First-principles data

YCu5Te (P4/mmm) / DFT (PBEsol) (remark: without LO-TO splitting) / highest optical phonon frequency at Γ: 214 cm⁻¹
FrNiH (Cmcm), same cell size and shape as FrPdH / r2SCAN meta-GGA (remark: without LO-TO splitting) / highest optical phonon frequency at Γ: 1657 cm⁻¹
AgAlSiSe4 (I-4) / DFT (PBEsol) (remark: without LO-TO splitting) / highest optical phonon frequency at Γ: 419 cm⁻¹
W2TiMoSi4 (Pm) / MACE-MPA-0 (machine-learned potential) (remark: without LO-TO splitting) / highest optical phonon frequency at Γ: 400 cm⁻¹
YCuSTe (R-3m) / HSE06 hybrid DFT (remark: without LO-TO splitting) / highest optical phonon frequency at Γ: 296 cm⁻¹
beta1-Cu3Al (Fm-3m), (111) biaxial strain, ε = +2% / HSE06 hybrid DFT (remark: without LO-TO splitting) / highest optical phonon frequency at Γ: 289 cm⁻¹
CoNiAgIr (Pmm2), +0.5% uniaxial strain parallel to [010] / DFT (PBEsol) (remark: without LO-TO splitting) / highest optical phonon frequency at Γ: 255 cm⁻¹
PtFe2Ni (R-3m) / MACE-MPA-0 (machine-learned potential) (remark: without LO-TO splitting) / highest optical phonon frequency at Γ: 242 cm⁻¹
CdTiSeO6 (P312) / DFT (PBEsol) (remark: without LO-TO splitting) / highest optical phonon frequency at Γ: 679 cm⁻¹
Zr4InB2Se (P-6m2) / SevenNet-0 (machine-learned potential) (remark: without LO-TO splitting) / highest optical phonon frequency at Γ: 430 cm⁻¹
Sc3IrGa2Al3 (P-62m) / PET-OMat-S (machine-learned potential) (remark: without LO-TO splitting) / highest optical phonon frequency at Γ: 359 cm⁻¹
Cs2CdS2 (Ibam), -0.8% biaxial strain in the (010) plane / DFT (PBEsol) (remark: without LO-TO splitting) / highest optical phonon frequency at Γ: 271 cm⁻¹
post-perovskite MgSiO3 / DFT (PBEsol) (remark: without LO-TO splitting) / highest optical phonon frequency at Γ: 806 cm⁻¹ [measured: MgSiO3 (R-3): highest zone-centre phonon = 802 cm⁻¹ (powder, 293 K, Raman spectroscopy)]
ScZrZnCd (I4/mmm) / r2SCAN meta-GGA (remark: without LO-TO splitting) / highest optical phonon frequency at Γ: 249 cm⁻¹
B2 RuAl (Pm-3m), -1.5% uniaxial strain along [111] / rev-vdW-DF2 (remark: without LO-TO splitting) / highest optical phonon frequency at Γ: 330 cm⁻¹
GaAlB2P4 (Pm), (100) biaxial strain, ε = -2.4% / HSE06 hybrid DFT (remark: without LO-TO splitting) / highest optical phonon frequency at Γ: 770 cm⁻¹
Zn4As2IBr (I-4), (100) biaxial strain, ε = -0.8% / r2SCAN meta-GGA (remark: without LO-TO splitting) / highest optical phonon frequency at Γ: 298 cm⁻¹
Ti3C2N (P-3m1), same cell size and shape as Zr3C2N / MACE-MPA-0 (machine-learned potential) (remark: without LO-TO splitting) / highest optical phonon frequency at Γ: 498 cm⁻¹
CdHg5S4Te2 (P3m1), +1% uniaxial strain parallel to [11-20] / r2SCAN meta-GGA (remark: without LO-TO splitting) / highest optical phonon frequency at Γ: 272 cm⁻¹
Au2CuAl (P4/mmm) / DFT (PBEsol) (remark: without LO-TO splitting) / highest optical phonon frequency at Γ: 224 cm⁻¹
Ba2Br5 (Ibam), (001) biaxial strain, ε = -1.5% / r2SCAN meta-GGA (remark: without LO-TO splitting) / highest optical phonon frequency at Γ: 148 cm⁻¹
Sc4AlGaN2 (P-6m2) / PET-OMat-S (machine-learned potential) (remark: without LO-TO splitting) / highest optical phonon frequency at Γ: 456 cm⁻¹
Ca2MgN6C6O6 (R-3) / HSE06 hybrid DFT (remark: without LO-TO splitting) / highest optical phonon frequency at Γ: 1614 cm⁻¹
GeBi4Te7 (P-3m1), +3% shear strain between [1-100] and [0001] / GFN1-xTB (tight binding) (remark: without LO-TO splitting) / highest optical phonon frequency at Γ: 196 cm⁻¹